dicopper tin trisulfide (Cu2SnS3) (P-3m1) by WC -> electronic density of states near the Fermi level (within about 0.2 eV) 0.561 states/eV per atom
CoCu3Ti4 (Pmm2) by r2SCAN meta-GGA -> crystallographic density D_x 6.589 g cm⁻³, mean nearest-neighbour distance 2.523 angstrom, unit cell dimension a 3.041 angstrom, b-axis lattice constant 6.175 angstrom, lattice parameter c 5.920 angstrom, Co-site bond length averaged over the 14 nearest neighbours 2.742 angstrom
Br6In2W (Fm-3m) by r2SCAN meta-GGA -> crystallographic density D_x 5.401 g cm⁻³, mean nearest-neighbour distance 2.765 angstrom, unit cell dimension a 10.32 angstrom, In-site bond length averaged over the 12 nearest neighbours 3.648 angstrom
FrNa2LiCu2P2 (C2/m), at 3 GPa by HSE06 hybrid DFT -> threshold energy for strong absorption (10 per micrometer) 1.852 eV, reflectivity at 589 nm 34.49 %, optical constant n at 589 nm 3.599, 589 nm extinction coefficient 0.908, optical constant n at 193 nm 1.391, 193 nm extinction coefficient 1.729
CTi2 (P-3m1) by r2SCAN meta-GGA -> atomic volume 13.3 Å³ per atom
CdMgSe2 (Amm2), (100) in-plane biaxial strain of -0.5% by HSE06 hybrid DFT -> unit cell dimension a 4.447 angstrom, b-axis lattice constant 8.875 angstrom, lattice parameter c 11.74 angstrom, crystallographic density D_x 4.224 g cm⁻³, mean nearest-neighbour distance 2.593 angstrom, distance from cadmium to the closest atom in its first coordination shell 2.637 angstrom
Cl2Fr3H (P-3m1) by GGA-PBEsol (remark: doubtful) -> hole effective mass (harmonic mean over directions) 5.383 m_0
Y3ScGa2Se6 (Cm), +1.6% biaxial strain in the (100) plane by HISS -> atomic volume 24.9 Å³ per atom
CoNi4Pd3 (Cmmm) by GGA-PBEsol -> electronic density of states near the Fermi level (within about 0.2 eV) 1.325 states/eV per atom, spin polarization P close to the Fermi level -72.09 %, maximum site-projected spin moment 1.925 μB
Cr2NiZn (P4/mmm) by GGA-PBEsol -> atomic volume 11.7 Å³ per atom
CoIn4Mn3 (P4/mmm), keeping the Mn3CoSn4 lattice by rSCAN -> net spin moment 1.42 μB per atom
Ba2In4IrPt (Amm2), +2% [010] uniaxial strain by PET-OMat-S (machine-learned potential) -> energy relative to the unstrained structure 0.928 meV per atom, uniaxial tensile stress (negative in compression) 0.557 GPa
Bi2CaHg2Na2 (R-3m), (0001) in-plane biaxial strain of +2% by GGA-PBEsol -> atomic volume 30.0 Å³ per atom
tetrafluorobenzene (C6H2F4) (P2_1/c) by r2SCAN+rVV10 -> atomic volume 10.6 Å³ per atom; vs measured: volume = 11.81 Å³/atom (173 K, diffraction)
zinc aluminate spinel, (111) in-plane biaxial strain of +2.4% by GW (G₀W₀@r2SCAN) -> calculated band gap E_g 6.30 eV
Al6GaInSb8 (Cm) by r2SCAN meta-GGA -> electron band mass 0.13 m_0
IrPb (Cmcm) by GGA-PBEsol -> electronic density of states near the Fermi level (within about 0.4 eV) 0.623 states/eV per atom
GaTaY (P4/nmm) by HSE06 hybrid DFT -> min. optical phonon freq. at Γ (imag. as negative) 100.1 cm^-1
CrMo2N4Ta (P-3m1), keeping the Mo2CrRuN4 lattice by GGA-PBEsol -> electronic density of states near the Fermi level (within about 0.2 eV) 0.435 states/eV per atom, G_Hill 245.8 GPa, Hill-averaged Young's modulus 615.9 GPa, C11 684.7 GPa, C12 258.0 GPa, C13 245.6 GPa
Os2Pu (Fd-3m) by GGA-PBEsol -> C44 46.03 GPa, maximum site-projected spin moment 4.537 μB, Poisson's ratio (Voigt–Reuss–Hill average) 0.426, v_L (polycrystal) 3.797 km s⁻¹, polycrystalline shear wave velocity 1.361 km s⁻¹, θ_D from the mean sound velocity 177.7 K
Ca2GaNi3 (R-3m) by GGA-PBEsol (remark: without LO-TO splitting) -> highest optical phonon frequency at Γ 243 cm^-1
AgHfZr4 (P4/mmm) by rMS-RPBEl -> formation enthalpy -0.04 eV per atom
manganous oxide (MnO) (Cm), at 4 GPa by GGA-PBEsol (remark: doubtful: the gap is so narrow that the bands may be crossed or inverted) -> calculated band gap E_g 0.03 eV; vs measured: MnO (Fm-3m) at ambient pressure: band gap = 4.1 eV (powder, O K-edge x-ray emission and absorption)
InNi4 (Immm) by BEEF-vdW (remark: doubtful: it includes the strain energy of another functional's geometry) -> formation enthalpy 0.04 eV per atom